{"formula": "Co2GaSb", "sg": "C2/m", "xc": "r²SCAN", "incompressibility [GPa]": 147}
{"formula": "tetragonal Ta3NbSn", "sg": "P4/nmm, #129", "xc": "r²SCAN", "incompressibility [GPa]": 165}
{"formula": "Rh2In3Te", "sg": "Fmm2", "xc": "r²SCAN", "density ρ [g/cm3]": 9.34, "energy relative to competing phases [meV per atom]": 146, "cohesive energy E_c [eV atom⁻¹]": 3.75, "Fermi-level density of states [per eV per atom]": 0.53}
{"formula": "(101) orthorhombic LaNiIn surface", "sg": "Pnma, #62", "xc": "RPBE", "RPBE E_ads(N2, molecular) [eV]": -0.87}
{"formula": "(01-18) rhombohedral Zr2Cu2As3 surface", "sg": "R-3m, #166", "xc": "r²SCAN", "surface energy per unit area [J/m2]": 0.63}
{"formula": "trigonal Sr4NiGe3Te4O24", "sg": "P312, #149", "xc": "r²SCAN", "density ρ [g/cm3]": 5.23, "energy relative to competing phases [meV per atom]": 0, "cohesive energy E_c [eV atom⁻¹]": 4.69}
{"formula": "Ni2Pd4Pt3", "sg": "I4/mmm", "case": "(109) surface", "xc": "r²SCAN", "workfunction [eV]": 5.15}
{"formula": "(010) orthorhombic KMoO3 surface", "sg": "Cmcm, #63", "xc": "r²SCAN", "workfunction [eV]": 1.91}
{"formula": "hexagonal W2B2C", "sg": "P63/mmc, #194", "xc": "the RPA on the rivals' mixture (on r2SCAN's orbitals)", "energy relative to the competing phase assemblage in the random-phase approximation [meV per atom]": -10}
{"formula": "tetragonal Mo63Rh9Al8", "sg": "P4/mmm, #123", "xc": "r²SCAN", "incompressibility [GPa]": 256}
{"formula": "Pt2Ti13N12", "sg": "R-3m", "case": "(0001) surface", "xc": "r²SCAN", "surface energy per unit area [J/m2]": 1.14}
{"formula": "Tl15Sr16AuBr32Cl16", "sg": "Cmm2", "xc": "r2SCAN+rVV10", "V/N [Å³ per atom]": 33.2}
{"formula": "cubic Mg3ZnO4", "sg": "Pm-3m, #221", "xc": "HSE06 with spin-orbit coupling where it matters, over all directions", "m_e* [m₀]": 0.31}
{"formula": "monoclinic Ag2Nb3O7F3", "sg": "Cc, #9", "xc": "HSE06", "theoretical smallest valence-to-conduction band separation at the same k-point [eV]": 3.40, "theoretical band-gap energy (incl. SOC) [eV]": 3.31}
{"formula": "brucite-type zinc hydroxide", "xc": "HSE06", "theoretical smallest valence-to-conduction band separation at the same k-point [eV]": 4.90}
{"formula": "cubic Co9Se6S2", "sg": "Fm-3m, #225", "xc": "r²SCAN", "heat of formation [eV atom⁻¹]": -0.26}
{"formula": "(101) orthorhombic Hf3Co2CuInSb2 surface", "sg": "Imm2, #44", "case": "treated as non-magnetic", "xc": "r²SCAN", "remark": "may be polar", "surface energy per unit area [J/m2]": 1.81}
{"formula": "Li6CaTe4", "sg": "P42/nmc", "xc": "HSE06", "theoretical smallest valence-to-conduction band separation at the same k-point [eV]": 3.38}
{"formula": "(21-30) hexagonal Hf5Sn3 surface", "sg": "P63/mcm, #193", "xc": "r²SCAN", "surface energy per unit area [J/m2]": 1.65}
{"formula": "MnCo3B4", "sg": "Pm", "xc": "r²SCAN", "heat of formation [eV atom⁻¹]": -0.28}
{"formula": "rhombohedral Sc3Zr5Ga2C5Br", "sg": "R3m, #160", "xc": "a learned potential, on slabs that it relaxed and DFT didn't", "percentage area of the dominant form in the equilibrium habit, from slabs optimised with a machine-learned interatomic potential and not DFT [%]": 61, "elongation of the Wulff polyhedron based on surface slabs relaxed by a machine-learned force field instead of DFT": 1, "sphericity Ψ of the Wulff construction from slabs optimized with a machine-learned interatomic potential and not with DFT": 0.70}
{"formula": "(221) tetragonal Fe4B surface", "sg": "P-421c, #114", "xc": "r²SCAN", "surface energy per unit area [J/m2]": 2.36}
{"formula": "(11-23) hexagonal PdXe35 surface", "sg": "P-6m2, #187", "xc": "r2SCAN+rVV10", "remark": "perhaps lowered by a distortion", "surface energy per unit area [J/m2]": 0.04}
{"formula": "orthorhombic TlCO3", "sg": "Cmcm, #63", "xc": "PBEsol", "density ρ [g/cm3]": 6.13, "energy relative to competing phases [meV per atom]": 103, "Fermi-level density of states [per eV per atom]": 0.29}
{"formula": "tetragonal magnesium sulfate", "sg": "I41/amd, #141", "xc": "r²SCAN", "incompressibility [GPa]": 100, "experiment": "MgSO4 (Cmcm): bulk modulus = 64.11 GPa (neutron powder diffraction to 6.4 GPa at room temperature)"}
{"formula": "rhombohedral KTlMgSnO4", "sg": "R3c, #161", "xc": "r²SCAN", "magnetization M [μB per atom]": 0.00}
{"formula": "cubic MoIn26SnP26", "sg": "F-43m, #216", "xc": "r2SCAN+rVV10", "V/N [Å³ per atom]": 25.8}
{"formula": "rhombohedral AuIn26As26I", "sg": "R3m, #160", "xc": "HSEsol", "magnetization M [μB per atom]": 0.00}
{"formula": "tetragonal Ti6ReO14", "sg": "P-421m, #113", "xc": "r²SCAN", "density ρ [g/cm3]": 5.24, "cohesive energy E_c [eV atom⁻¹]": 6.64}
{"formula": "tetragonal barium tetrafluorostannate", "xc": "r2SCAN+rVV10", "density ρ [g/cm3]": 5.47, "energy relative to competing phases [meV per atom]": -39, "cohesive energy E_c [eV atom⁻¹]": 4.90, "experiment": "density = 5.15 g/cm³ (tetragonal, X-ray density)"}
{"formula": "monoclinic NiCo3Te8", "sg": "P2/m, #10", "xc": "r²SCAN", "incompressibility [GPa]": 70}
{"formula": "Sr2Zr3O8", "sg": "C2/m", "xc": "HSE06", "theoretical smallest valence-to-conduction band separation at the same k-point [eV]": 5.70}